Simulation summary

Within G0W0 with spin-orbit coupling, the strontium iodide SrI$_2$ [P4$_2$/mnm] is found to have a theoretical bandgap energy of 6.04 eV. Cs2Pt3HfTe6 [R-3m] was studied in HSE06, where its theoretical bandgap energy equals 1.34 eV. the zinc tantalum oxide ZnTa$_2$O$_6$ [P4$_2$/nmc] was studied in r2SCANh, where its theoretical bandgap energy equals 4.25 eV. Measurements on ZnTa2O6 (Pbcn) find a band gap of 4.36 eV. the manganese iron iridium silicide MnFeIrSi [P4/nmm] was studied in r2SCAN, where its theoretical bandgap energy equals 0.00 eV. Within HSE06, MgGe3Se6 [R3] is found to have a theoretical bandgap energy of 0.64 eV. Within HSE06, KLiLu2O4 [P-3m1] is found to have a theoretical bandgap energy of 4.74 eV. Within rev-vdW-DF2, the thallium zinc oxide Tl$_2$ZnO$_2$ [P3m1] is found to have a theoretical bandgap energy of 0.37 eV. Within HSE06, Bi3SbTe6 [P21/m] is found to have a theoretical bandgap energy of 0.95 eV. ordered CdAs$_{0.5}$P$_{0.5}$ [P2$_1$/c] was studied in HSEsol, where its theoretical bandgap energy equals 0.85 eV. Cu$_2$GeO$_3$ [Cm] (spin polarization neglected) was studied in HSE06, where its theoretical bandgap energy equals 1.88 eV. BiAgP$_2$Se$_6$ [R3] was studied in G0W0 with spin-orbit coupling, where its theoretical bandgap energy equals 2.05 eV. Measurements on BiAgP2Se6 (R-3) find a band gap of 1.44 eV (single crystal, optical transmission). Mn$_5$HgTl$_2$Rb$_2$Te$_8$ [Pccm] was studied in HSE06, where its theoretical bandgap energy equals 1.78 eV. Within r2SCAN+rVV10, NaCl-type TmS (remark: 4f levels left out) is found to have a theoretical bandgap energy of 0.00 eV. Nb$_7$Si$_2$N$_{10}$ [P6$_3$/mmc] was studied in r2SCAN, where its theoretical bandgap energy equals 0.00 eV. the cesium platinum telluride Cs$_2$PtTe$_2$ [Immm] was studied in r2SCAN+rVV10, where its theoretical bandgap energy equals 1.14 eV. Within r2SCAN, the hafnium sulfide Hf$_3$S$_4$ [Pm$\bar{3}$m] is found to have a theoretical bandgap energy of 0.00 eV. Within HSE06, In4WO5 [I4/m] is found to have a theoretical bandgap energy of 0.00 eV. Within HSE06, Bi$_2$In$_2$Na$_2$Sb$_5$As [P2$_1$/m] is found to have a theoretical bandgap energy of 0.63 eV. LiCdGa3As4 [P-43m] was studied in r2SCAN+rVV10, where its theoretical bandgap energy equals 0.34 eV. Within HSE06, ordered Mg$_{0.5}$Zn$_{0.5}$S [P3m1] is found to have a theoretical bandgap energy of 3.27 eV. Within HSE06, orthorhombic TlF [Pbcm] is found to have a theoretical bandgap energy of 3.88 eV. the mercury tantalum oxide HgTaO$_3$ [P$\bar{4}$n2] was studied in HSE06, where its theoretical bandgap energy equals 4.48 eV. SmAgBi$_2$ intermetallic [P4/nmm] was studied in r2SCAN (remark: 4f levels left out), where its theoretical bandgap energy equals 0.00 eV. GaSiO$_3$ [P$\bar{3}$1m] was studied in HSE06, where its theoretical bandgap energy equals 5.44 eV. chalcopyrite CdSnP2 [I-42d] was studied in HSE06, where its theoretical bandgap energy equals 1.17 eV. Experimentally, CdSnP2 (I-42d) has a band gap of 1.23 eV (77 K, direct, A transition, photoluminescence). Within HSE06+D3, wurtzite AlAs [P63mc] is found to have a theoretical bandgap energy of 2.38 eV. In the lab, AlAs (cubic, F-43m) shows a band gap of 2.16 eV (indirect). AgAsTeO$_6$ [P$\bar{3}$1c] was studied in r2SCAN, where its theoretical bandgap energy equals 0.86 eV. Within HSE06, the platinum tin sulfide Pt$_{16}$Sn$_{16}$S$_{15}$ [P1] is found to have a theoretical bandgap energy of 0.79 eV. the copper mercury aluminum selenide CuHg$_2$AlSe$_4$ [I$\bar{4}$2m] was studied in HSE06, where its theoretical bandgap energy equals 0.90 eV. SnBi intermetallic [R3m] was studied in HSE06, where its theoretical bandgap energy equals 0.00 eV. Within HSE06, KTlTa2O6 [Fm-3m] is found to have a theoretical bandgap energy of 1.73 eV. Within r2SCAN, Sn$_2$Be$_3$P$_4$Se [P222] is found to have a theoretical bandgap energy of 1.60 eV.